Simulation summary

At the HSE06 hybrid DFT level, Sn substituting for Ga in Sc2Ir3Ga in P-3m1 (1 in 6) shows a substitution energy of 0.93 eV.

According to HSE06 hybrid DFT, wolframite-type NbO4Sc in #13 has an a of 4.813 Å, a unit-cell parameter b of 5.681 Å and a c of 5.087 Å.

At the DFT (PBEsol) level, Li6AsP in Amm2 shows an a of 7.618 Å, a unit-cell parameter b of 4.268 Å, a c of 7.387 Å, a density of 2.040 g cm⁻³, an average distance from each atom to its closest neighbor of 2.480 Å and a P–neighbour distance averaged over the 11 closest atoms of 2.634 Å.

At the TM level, Al4AsGaP4 in #8 (remark: doubtful: it includes the strain energy of another functional's geometry) shows a formation energy from the elements of -0.47 eV/atom.

At the r2SCAN meta-GGA level, W substituting for Cu in CuCNS in P63mc (1 in 8) shows a calculated maximum bandgap in the neighbourhood of the Fermi energy of 0.456 eV and a calculated HOMO-LUMO energy gap ΔEHL of 0.313 eV. In experiments on undoped CuCNS (P63mc), the band gap is 3.6 eV.

At the MS1 level, the point defect As_S (3-fold site) in S2Sb2Se in #12 (1 out of 12) shows a calculated maximum bandgap in the neighbourhood of the Fermi energy of 0.851 eV and a calculated HOMO-LUMO energy gap ΔEHL of 0.000 eV. Experiment gives S2Sb2Se (alloy, Pnma) a band gap of 1.42 eV (film, optical transmission).

At the TM level, Au3Hf2(1 0 0) in #129 (3.5-Å-thick slab) (remark: doubtful: it includes the strain energy of another functional's geometry) shows a surface energy per unit area of 2.07 J/m2.

At the r2SCAN+SOC level, AuCa2Si3Zn4 in #115 shows an average DOS within approximately ±0.4 eV of the Fermi level of 0.238 states/eV per atom.

According to r2SCAN+SOC, the point defect Al_Pt in delafossite CoO2Pt (1 out of 7) (remark: doubtful) has an average DOS within approximately ±0.4 eV of the Fermi level of 0.216 states/eV per atom.

At the HSE06 hybrid DFT level, the neutral point defect Va_Ni in GaNiSc2 in #123 (supercell size: 32 atoms) shows an average DOS within approximately ±0.4 eV of the Fermi level of 0.423 states/eV per atom.

According to HSE06 hybrid DFT, the neutral point defect Va_O (site 1 of 4) in F3Na2O4SV in #2 (supercell size: 44 atoms) has a calculated HOMO-LUMO energy gap ΔEHL of 3.176 eV, a net magnetic moment of the simulation cell (spin only) of 8 μ_B and a largest atomic spin magnetic moment of 1.639 μ_B.

At the r2SCAN+D3(BJ) level, the point defect Zr_Sn in O4Sn2Ti in #135 (1 out of 8) shows a substitution energy of -2.20 eV.

According to r2SCAN meta-GGA, the neutral point defect Va_Ru in NiRuY2 in #225 (32-atom host supercell, chemical potentials taken from the elemental phases) has an energy of formation of 0.85 eV.

At the HISS level, a two-dimensional structure of Br6Cu2Sn in #148 (1 monolayer) shows a CBM depth below vacuum of 4.97 eV.

According to r2SCAN meta-GGA, AuPdPt4 in #123 has a volume of 15.6 Å3/atom.

According to HSE06+D3(BJ), I substituting for Se (site 3 of 5) in HfSn4Se10 in P-3m1 (1 in 30) (remark: doubtful) has a calculated maximum bandgap in the neighbourhood of the Fermi energy of 0.911 eV.

At the PBEsol+DMFT level, CoIr2Ru(1 1 0) in #123 (3.8-Å-thick slab) shows a maximum PM-phase persistent d-shell moment of 0.915 μ_B, a largest instantaneous d-electron local moment of 1.679 μ_B and a quasiparticle mass enhancement of 1.630.

At the r2SCAN meta-GGA level, Cs3RbSb4Sr4 in #107 shows an average electron effective mass of 0.25 m_e.

According to vdW-DF-cx, the neutral point defect Mo_V (site 1 of 2) in MoReS8V2 in #25 (supercell size: 24 atoms) has an average DOS within approximately ±0.4 eV of the Fermi level of 0.206 states/eV per atom.

According to HSE06 hybrid DFT, Zn substituting for Cu in TiCu2Ga in Fm-3m (1 in 16) has an average DOS within approximately ±0.4 eV of the Fermi level of 0.329 states/eV per atom.

At the PET-MAD-S 1.6 (machine-learned potential) level, the point defect Nb_Mo in A15 GeMo3 (1 out of 24) shows a substitution energy of -0.42 eV.

At the SevenNet-l3i5 (machine-learned potential) level, Si6TiV2 in #21 shows a G_Hill of 64.38 GPa, a VRH-averaged elastic modulus E of 170.6 GPa, a ν_VRH of 0.325, a polycrystalline P-wave velocity of 7.456 km/s, a polycrystalline shear wave velocity of 3.800 km/s and an elastic Debye temperature θD of 536.8 K.

At the vdW-DF level, 6H-SZn in #186 shows a calculated maximum bandgap in the neighbourhood of the Fermi energy of 2.511 eV and a calculated HOMO-LUMO energy gap ΔEHL of 2.511 eV. Experiment gives it a band gap of 3.84 eV (6H).

According to r2SCAN meta-GGA, Ag2HgI4(1 0 1) in #121 (11.3-Å-thick slab) has an ionization potential (IP) of 6.16 eV.